First-principles data

formula  symmetry  case  functional  remark  result  expt.
cubic MnHg  Pm-3m  on the lattice of MnPd  LDA  -  mean nearest-neighbour distance 2.600 Å; average distance from the Hg site to its 8 nearest neighbors 2.600 Å  -
GeZrO4  P-4m2  -  r2SCAN  -  volume 10.7 Å³ per atom  GeZrO4 (I41/a): volume = 10.41 Å³/atom (diffraction)
rock-salt PbTe  Fm-3m  -  PBEsol  -  volume 33.3 Å³ per atom  volume = 33.61 Å³/atom (298 K, diffraction)
Sb₄S₃Se₃  -  sheet  HSE06@PBE  -  calculated band gap E_g 1.62 eV  -
orthorhombic LuYIn₄Ga₂  Pmm2  -  r2SCAN  -  mean density of states in a window of roughly ±0.2 eV centred on E_F 0.384 states/eV per atom  -
monoclinic FePtPdNi  P2/m  +3% uniaxial strain along [100]  PBEsol  -  mean density of states in a window of roughly ±0.2 eV centred on E_F 1.073 states/eV per atom; ⟨v_F⟩ 3.016 10⁵ m/s; spin polarization near the Fermi level -62.27 %; largest on-site spin moment 2.947 Bohr magnetons; total energy per atom referenced to zero strain 8.904 meV/atom; uniaxial stress (+ tensile, − compressive) 7.285 GPa  -
tetragonal ScHfCu₂  P4/mmm  -0.5% uniaxial strain along [100]  MACE-MPA-0 (machine-learned potential)  -  volume 17.1 Å³ per atom  -
tetragonal Re₂WMoO₁₂  P4mm  -0.8% biaxial strain in the (001) plane  PBEsol  -  calculated band gap E_g 0.00 eV  -
monoclinic tin(IV) oxide  C2/m  -  PBE  -  d_avg (Sn site to first-shell neighbours) 2.090 Å  -
rhombohedral Zr₂IrAuSn₂  R3m  -  r2SCAN  doubtful: it includes the strain energy of another functional's geometry  ΔE_f -0.85 eV atom⁻¹  -
tetragonal MgLa₂Ge₂  P4/mbm  -  LAK  -  mean density of states in a window of roughly ±0.2 eV centred on E_F 0.295 states/eV per atom  -
triclinic vanadium(V) oxide arsenate  P-1  -  MACE-MPA-0+D3(BJ) (machine-learned potential)  doubtful: it relaxed to a cell whose proportions differ from the given one's by over 8%  volume 16.0 Å³ per atom  VAsO5 (P21/c): volume = 11.92 Å³/atom (298 K, diffraction)
lautite (CuAsS)  -  +2% biaxial strain in the (001) plane, other dimensions held  PET-OMAD-S (machine-learned potential)  -  total energy per atom referenced to zero strain 7.195 meV/atom; mean in-plane stress (negative in compression) 2.926 GPa  -
cubic Li₂InCd  Fm-3m  -  PBEsol  -  wavenumber of the lowest-lying optical phonon at the Brillouin zone centre (negative if imaginary) 88.06 cm⁻¹  -
tetragonal Fe₂SSe  P4mm  -  PBE+D2  doubtful  volume 16.6 Å³ per atom  -
rhombohedral Cs₄MgAs₂Cl₁₂  R-3m  +1% biaxial strain in the (10-10) plane, other dimensions held  PBEsol  doubtful  electron effective mass m* 0.55 mₑ  -
hexagonal Sc₃GaN₄  P-6m2  -  SevenNet-l3i5 (machine-learned potential)  -  ΔE_f -1.40 eV atom⁻¹  -
rhombohedral ZnRuAs₂  R3m  -  LAK  -  mean density of states in a window of roughly ±0.2 eV centred on E_F 0.656 states/eV per atom; ⟨v_F⟩ 3.964 10⁵ m/s  -
rutile titanium(IV) oxide  P4₂/mnm  at 3 GPa  PBE  -  direction-averaged hole mass m_h (harmonic mean) 2.949 mₑ  TiO2 (anatase, I41/amd) at ambient pressure: hole mass = 0.8 m_e (298 K)
akimotoite (MgSiO3)  R-3  -  PBEsol  -  a 4.763 Å; lattice constant c 13.61 Å; crystallographic density D_x 3.741 g cm⁻³; mean nearest-neighbour distance 1.824 Å  a = 4.728, c = 13.559 Å (ilmenite type), density = 3.82 g/cm³ (ilmenite, single crystal)
NiCuAl2  P4/mmm  +3.6% biaxial strain in the (001) plane  MACE-MPA-0 (machine-learned potential)  -  volume 12.7 Å³ per atom  -
trigonal SnReS₃Se  P3m1  -  PBE+D3(BJ)  -  volume 20.3 Å³ per atom  -
cubic dysprosium dialuminide  Fd-3m  -  MACE-MPA-0 (machine-learned potential)  not the ground state  ΔE_f -0.53 eV atom⁻¹  -
WSTe  -  sheet  HSE06  doubtful  valence band maximum below the vacuum level 4.71 eV  -